HfZr4O10 (space group R-3m) / MACE-MPA-0 (machine-learned potential) / bulk modulus B0 234 GPa
LaAuSb2 (space group P4/nmm) / r²SCAN / bulk modulus B0 71 GPa
tetragonal HfO4Si4Zr3 (space group No. 107) / MACE-MPA-0 (machine-learned potential) / bulk modulus B0 187 GPa
cubic lead monoselenide (space group No. 225), with the lattice vectors of PbS / RPBE / bulk modulus B0 65 GPa; vs lab value: unstrained PbSe (Fm-3m): bulk modulus = 54.1 GPa
rhombohedral Al5N6Sc (space group No. 146) / SevenNet-l3i5+D3(BJ) (machine-learned potential) / bulk modulus B0 184 GPa
orthorhombic As2Ca2CsK (space group No. 47) / PET-MAD-S 1.6 (machine-learned potential) / bulk modulus B0 25 GPa
tetragonal ordered Si1.5Ge0.5C (space group No. 119) / PET-MAD-S 1.6 (machine-learned potential) / bulk modulus B0 146 GPa
trigonal Ga6N5P (space group No. 156) / PET-OMAD-S (machine-learned potential) / bulk modulus B0 152 GPa